NaScSe2 (R-3m): calculated and measured properties

Lattice constant a: calculated: GGA-PBEsol 3.883 Å; r2SCAN meta-GGA 3.93 Å | expt.: 3.919 Å (single crystal, single-crystal XRD)